{"formula": "VPt2TeSe5", "sg": "Cm", "xc": "MACE-MPA-0 (machine-learned potential)", "formation energy from the elements [eV atom⁻¹]": -0.42}
{"formula": "Ni4Pt3Co", "sg": "P4/mmm", "xc": "EAM (force field)", "C44 [GPa]": 90.17, "ν (Hill average)": 0.371, "longitudinal acoustic velocity (polycrystalline average) [km s⁻¹]": 4.213, "polycrystalline transverse sound velocity [km s⁻¹]": 1.905, "elastic Debye temperature θD [K]": 278.0}
{"formula": "C28H12F4N4O2S2", "sg": "P-1", "case": "at a pressure of 3 GPa", "xc": "DFT-LDA", "computed electronic band gap [eV]": 0.25}
{"formula": "Na3Cs2Br5", "sg": "C2/m", "case": "lattice fixed to that of Rb2Na3Br5", "xc": "SCAN", "remark": "doubtful", "hole conductivity effective mass (directional harmonic mean) [m_e]": 1.387}
{"formula": "delafossite silver aluminate", "sg": "R-3m", "case": "under uniaxial strain of +0.75% in the [11-20] direction", "xc": "HLE16", "remark": "doubtful", "hole conductivity effective mass (directional harmonic mean) [m_e]": 1.863}
{"formula": "WTa3Se8", "sg": "R-3m", "xc": "r2SCAN+rVV10", "DOS near EF (about ±0.4 eV) [states/eV per atom]": 0.487}
{"formula": "Al2Co5Zr", "sg": "R-3m", "xc": "MACE-MPA-0 (machine-learned potential)", "lowest Γ-point phonon frequency excluding acoustic modes (imaginary reported as negative) [cm-1]": 101.2}
{"formula": "TaMoCo4", "sg": "P-3m1", "xc": "EAM (force field)", "C44 [GPa]": 47.99, "ν (Hill average)": 0.347, "longitudinal acoustic velocity (polycrystalline average) [km s⁻¹]": 4.922, "polycrystalline transverse sound velocity [km s⁻¹]": 2.380, "elastic Debye temperature θD [K]": 338.6}
{"formula": "ReMoTiS6", "sg": "Cm", "case": "under uniaxial strain of +3.6% in the [100] direction", "xc": "rev-vdW-DF2", "computed electronic band gap [eV]": 0.00}
{"formula": "GeSnC", "sg": "P2/c", "xc": "GGA-PBEsol", "computed electronic band gap [eV]": 0.00}
{"formula": "V2HfN", "sg": "Cmmm", "xc": "SevenNet-l3i5 (machine-learned potential)", "formation energy from the elements [eV atom⁻¹]": -0.72}
{"formula": "CsCrAs2S7", "sg": "C2", "xc": "GGA-PBEsol", "remark": "not the ground state", "hole conductivity effective mass (directional harmonic mean) [m_e]": 3.364, "maximum spin magnetic moment on a single atom [μB]": 2.603}
{"formula": "SnAgSb", "sg": "P3m1", "xc": "WC", "DOS near EF (about ±0.2 eV) [states/eV per atom]": 0.462, "average vF [10⁵ m/s]": 8.549}
{"formula": "Pb2ScNaO6", "sg": "R3", "xc": "SevenNet-l3i5+D3(BJ) (machine-learned potential)", "V/N [Å³/atom]": 13.4}
{"formula": "Co2Ca2N3", "sg": "C2/m", "xc": "PBEsol+DMFT", "largest local d moment surviving at long times in the paramagnet [μB]": 0.473, "largest instantaneous d-shell magnetic moment [μB]": 1.663, "quasi-particle mass in units of the bare band mass": 1.585}
{"formula": "RhIrCaO6", "sg": "P-31m", "xc": "SOGGA", "total magnetic moment per atom [μB per atom]": 0.22}
{"formula": "chalcopyrite CuGaTe2", "sg": "I-42d", "case": "-1.5% uniaxial strain along [100]", "xc": "DFT-LDA", "hole conductivity effective mass (directional harmonic mean) [m_e]": 0.094, "total energy per atom referenced to zero strain [meV per atom]": 0.914, "uniaxial stress σ (positive in tension) [GPa]": -0.740, "observed": "CuGaTe2 (I-42d): hole mass = 0.65 m_e (powder, doped, 300 K, density-of-states mass from measured Seebeck and Hall data)"}
{"formula": "Ga6Ba4O12S", "sg": "I-43m", "xc": "AM05", "electron band mass [m_e]": 0.43}
{"formula": "InAlRh2", "sg": "P-3m1", "xc": "r²SCAN", "V/N [Å³/atom]": 14.9}
{"formula": "C6BrI2N3O6", "sg": "C2", "xc": "HISS+SOC", "computed direct band gap [eV]": 3.417}
{"formula": "Ta2SrK2O7", "sg": "I4/mmm", "case": "under uniaxial strain of -2% in the [110] direction", "xc": "HSE", "computed direct band gap [eV]": 4.147, "hole conductivity effective mass (directional harmonic mean) [m_e]": 1.936, "total energy per atom referenced to zero strain [meV per atom]": 4.001, "uniaxial stress σ (positive in tension) [GPa]": -4.443}
{"formula": "BiSr2CsO5", "sg": "Immm", "case": "lattice fixed to that of RbSr2BiO5", "xc": "GW (G0W0 from r2SCAN)", "computed electronic band gap [eV]": 3.25}
{"formula": "γ-lead tetragermanate", "case": "+3.6% axial strain along [100] at fixed cross-section", "xc": "HSE", "computed electronic band gap [eV]": 5.24}
{"formula": "W2CrTa3C3", "sg": "P3m1", "xc": "r²SCAN", "DOS near EF (about ±0.2 eV) [states/eV per atom]": 0.371, "G_VRH [GPa]": 154.0, "Hill-averaged Young's modulus [GPa]": 391.8, "C11 [GPa]": 514.5, "C12 [GPa]": 166.5, "C13 [GPa]": 175.3}